{"formula": "cubic BAs", "sg": "#216", "case": "+3% uniaxial strain along [001]", "xc": "HISS", "remark": "without LO-TO splitting", "highest optical phonon frequency at Γ [1/cm]": 729, "lab value": "unstrained BAs (zinc blende, F-43m): highest zone-centre phonon = 698 cm⁻¹ (single crystal, 294 K, Raman spectroscopy)"}
{"formula": "BaPbSO6", "sg": "P312", "xc": "HISS+SOC", "remark": "without LO-TO splitting", "highest optical phonon frequency at Γ [1/cm]": 792}
{"formula": "Ca8AgAu3", "sg": "P422", "xc": "r2SCAN meta-GGA", "remark": "without LO-TO splitting", "highest optical phonon frequency at Γ [1/cm]": 190}
{"formula": "Y2NiZn", "sg": "Amm2", "xc": "r2SCAN meta-GGA", "remark": "without LO-TO splitting", "highest optical phonon frequency at Γ [1/cm]": 192}
{"formula": "TiNbCoSi2", "sg": "I-4m2", "case": "at 2.5 GPa", "xc": "r2SCAN meta-GGA", "remark": "without LO-TO splitting", "highest optical phonon frequency at Γ [1/cm]": 561}
{"formula": "LiZn₂GaAl", "sg": "#119", "xc": "HSE06 hybrid DFT", "remark": "without LO-TO splitting", "highest optical phonon frequency at Γ [1/cm]": 261}
{"formula": "MgYNO", "sg": "#123", "xc": "DFT (PBEsol)", "remark": "without LO-TO splitting", "highest optical phonon frequency at Γ [1/cm]": 519}
{"formula": "InGa₄P₃As₂", "sg": "#160", "case": "+1% uniaxial strain along [11-20]", "xc": "HSE06 hybrid DFT", "remark": "without LO-TO splitting", "highest optical phonon frequency at Γ [1/cm]": 383}
{"formula": "Ge₂Si₃C₃", "sg": "#156", "case": "+1.5% shear strain between [11-20] and [1-100]", "xc": "r2SCAN meta-GGA", "remark": "without LO-TO splitting", "highest optical phonon frequency at Γ [1/cm]": 809}
{"formula": "In₃P₂As", "sg": "#44", "xc": "GFN1-xTB (tight binding)", "remark": "without LO-TO splitting", "highest optical phonon frequency at Γ [1/cm]": 340}
{"formula": "MoTaAlC", "sg": "P63mc", "xc": "DFT (PBEsol)", "remark": "without LO-TO splitting", "highest optical phonon frequency at Γ [1/cm]": 667}
{"formula": "Ag₂HgGeTe₄", "sg": "#121", "xc": "PET-OMat-S (machine-learned potential)", "remark": "without LO-TO splitting", "highest optical phonon frequency at Γ [1/cm]": 203}
{"formula": "WPt₂", "sg": "#139", "case": "on the lattice of TaPt2", "xc": "r2SCAN meta-GGA", "remark": "without LO-TO splitting", "highest optical phonon frequency at Γ [1/cm]": 158}
{"formula": "AgHSe", "sg": "#39", "case": "+3% biaxial strain in the (100) plane, other dimensions held", "xc": "HSE06+D3(BJ)", "remark": "doubtful: it relaxed to a cell whose proportions differ from the given one's by over 8%; without LO-TO splitting", "highest optical phonon frequency at Γ [1/cm]": 2369}
{"formula": "ordered Mg₀.₅Cd₀.₅O", "sg": "#59", "xc": "PET-OMAD-S (machine-learned potential)", "remark": "without LO-TO splitting", "highest optical phonon frequency at Γ [1/cm]": 495}
{"formula": "Sc₄HfZrCo₆", "sg": "#139", "xc": "DFT (PBEsol)", "remark": "without LO-TO splitting", "highest optical phonon frequency at Γ [1/cm]": 297}
{"formula": "Hf₃Ru₂Au", "sg": "#123", "xc": "DFT (PBEsol)", "remark": "without LO-TO splitting", "highest optical phonon frequency at Γ [1/cm]": 198}
{"formula": "N", "sg": "P63/mmc", "xc": "PET-OMAD-S+D3(BJ) (machine-learned potential)", "remark": "doubtful: it relaxed to a cell whose proportions differ from the given one's by over 8%; without LO-TO splitting", "highest optical phonon frequency at Γ [1/cm]": 2392, "lab value": "N2 (Pa-3): highest zone-centre phonon = 2328 cm⁻¹ (Raman)"}
{"formula": "HfMoSe₃Te", "sg": "#156", "xc": "rVV10", "remark": "without LO-TO splitting", "highest optical phonon frequency at Γ [1/cm]": 307}
{"formula": "Cu₂ZnCl₄", "sg": "#111", "xc": "r2SCAN meta-GGA", "remark": "without LO-TO splitting", "highest optical phonon frequency at Γ [1/cm]": 284}
{"formula": "AgCd₂InS₄", "sg": "#121", "case": "-4.5% biaxial strain in the (001) plane, other dimensions held", "xc": "DFT-LDA", "remark": "without LO-TO splitting", "highest optical phonon frequency at Γ [1/cm]": 363}
{"formula": "ordered ScSe₀.₇₅S₀.₂₅", "sg": "#221", "xc": "DFT (PBEsol)", "remark": "without LO-TO splitting", "highest optical phonon frequency at Γ [1/cm]": 265}
{"formula": "AlInSbBi", "sg": "Pmm2", "case": "-2.4% biaxial strain in the (010) plane", "xc": "vdW-DF2", "remark": "without LO-TO splitting", "highest optical phonon frequency at Γ [1/cm]": 267}
{"formula": "β-CsSiH₃", "xc": "PET-OMAD-S (machine-learned potential)", "remark": "without LO-TO splitting", "highest optical phonon frequency at Γ [1/cm]": 1864}
{"formula": "ordered CdS₀.₅Se₀.₅", "sg": "#141", "case": "+1.5% biaxial strain in the (001) plane", "xc": "CHGNet 0.3.0 (machine-learned potential)", "remark": "without LO-TO splitting", "highest optical phonon frequency at Γ [1/cm]": 166}
{"formula": "AlB₃P₂As₂", "sg": "#35", "xc": "PET-OMat-S (machine-learned potential)", "remark": "without LO-TO splitting", "highest optical phonon frequency at Γ [1/cm]": 658}
{"formula": "ScAuS2", "sg": "P3m1", "xc": "HISS+SOC", "remark": "without LO-TO splitting", "highest optical phonon frequency at Γ [1/cm]": 397}
{"formula": "CrCu₃", "sg": "#225", "xc": "HSE06 hybrid DFT", "remark": "not the ground state; without LO-TO splitting", "highest optical phonon frequency at Γ [1/cm]": 233}
{"formula": "Pt6AuAs", "sg": "Fm-3m", "xc": "HSE06 hybrid DFT", "remark": "without LO-TO splitting", "highest optical phonon frequency at Γ [1/cm]": 193}
{"formula": "TaMo3Au2", "sg": "Amm2", "xc": "PET-OMAD-S (machine-learned potential)", "remark": "without LO-TO splitting", "highest optical phonon frequency at Γ [1/cm]": 230}
{"formula": "NaGdSe₂", "sg": "#166", "case": "-2.4% biaxial strain in the (0001) plane", "xc": "PET-OMat-S (machine-learned potential)", "remark": "without LO-TO splitting", "highest optical phonon frequency at Γ [1/cm]": 187}
{"formula": "LiSrAs", "sg": "#129", "case": "on the lattice of LiSrP", "xc": "GAM", "remark": "without LO-TO splitting", "highest optical phonon frequency at Γ [1/cm]": 413}